Compound  Symmetry  System  Functional  Volume [Å³ per atom]  experiment
tetragonal ordered CdSe0.5Te0.5  P-4m2, tetragonal  -  Stillinger-Weber (force field)  30.7  -
ZrTiN2  R-3m  -  GGA-PBEsol  10.6  -
tetragonal LiAlO2 (lithium aluminium oxide)  I4_1/amd, tetragonal  -  r²SCAN  7.7  LiAlO2 (P41212): volume = 10.43 Å³/atom (345 K, diffraction)
tetragonal B2 La1 Mo2  I4/mmm, tetragonal  -  PET-OMat-S (machine-learned potential)  16.0  -
alpha-elemental tin  Fd-3m, cubic  at 6 GPa  PET-OMat-S (machine-learned potential)  32.4  Sn (Fd-3m) at ambient pressure: volume = 34.19 Å³/atom (diffraction)
tetragonal Al5 Rh1 Ta2  P4/mmm, tetragonal  -  optB86b-vdW  15.7  -
trigonal ordered Ga0.75Al0.25P  P3m1, trigonal  -  GFN1-xTB (tight binding)  22.2  -
inverse perovskite Sr3NSb  -  -  LDA  26.2  -
zinc-blende GaAs  F-43m  at 2 GPa  PET-OMat-S+D3(BJ) (machine-learned potential)  22.3  GaAs (F-43m) at ambient pressure: volume = 22.59 Å³/atom (diffraction)
cubic Nb1 V1  Pm-3m, cubic  -  LDA  14.9  -
tetragonal Al2 As1 In1 P2  I-4m2, tetragonal  -  PBEsol+D3  22.8  -
nickeline (NiAs)  P63/mmc  -1% biaxial strain in the (0001) plane  GGA-PBEsol  13.7  unstrained NiAs (P63/mmc): volume = 14.07 Å³/atom (diffraction)
wurtzite ZnO  P63mc  -0.5% biaxial strain in the (0001) plane  Tersoff (force field)  11.7  unstrained ZnO (P63mc): volume = 11.90 Å³/atom (298 K, diffraction)
CaF2-type cobalt disilicide  -  -  GGA-PBEsol  12.5  volume = 12.87 Å³/atom (diffraction)
rock-salt zirconium(IV) carbide  -  -  r²SCAN  13.0  volume = 12.98 Å³/atom (298 K, diffraction)
trigonal B1 Nb1 V1  P3m1, trigonal  -  PET-OMAD-S (machine-learned potential)  12.8  -
zinc-blende beryllium monosulfide  F-43m, cubic  +2.4% uniaxial strain along [111]  PET-MAD-S 1.6 (machine-learned potential)  14.7  -
cubic BN (boron nitride)  F-43m, cubic  -  LDA  5.8  volume = 5.91 Å³/atom (diffraction)
Zn2SSe  P3m1  -  Stillinger-Weber (force field)  21.4  -
B2 ruthenium monoaluminide  -  -  LDA  12.9  volume = 13.39 Å³/atom (diffraction)
Y2C  R-3m  -1.5% uniaxial strain along [0001]  r²SCAN  22.9  unstrained Y2C (R-3m): volume = 22.71 Å³/atom (diffraction)
cubic Rh2 Sr1  Fd-3m, cubic  -  PET-OMat-S (machine-learned potential)  19.5  -
cubic ordered In0.75Ga0.25P  P-43m, cubic  -  LDA  23.3  -
hexagonal ordered Si0.5Ge0.5  P-6m2, hexagonal  +1.2% biaxial strain in the (0001) plane  LDA  21.0  -
tetragonal Pd1 Ru1 Si2  P4/mmm, tetragonal  -  PET-OMat-S (machine-learned potential)  13.5  -
Cd2SSe  P-4m2  -  GGA-PBE  27.7  -
InGa2N3  I-4m2  -  GGA-PBEsol  12.7  -
cubic ordered BaTe0.25S0.75  Pm-3m, cubic  -  PET-OMAD-S (machine-learned potential)  34.7  -
Cu  Fm-3m  -  GGA-PBEsol  11.3  volume = 11.81 Å³/atom (diffraction)
rock-salt TiN  Fm-3m  -  GGA-PBE  9.6  volume = 9.51 Å³/atom (diffraction)
fcc palladium  -  at 2 GPa  GGA-PBEsol  14.4  Pd (Fm-3m) at ambient pressure: volume = 14.71 Å³/atom (diffraction)
GaBPSb  P3m1  -1.5% uniaxial strain along [0001]  GGA-PBE  19.5  -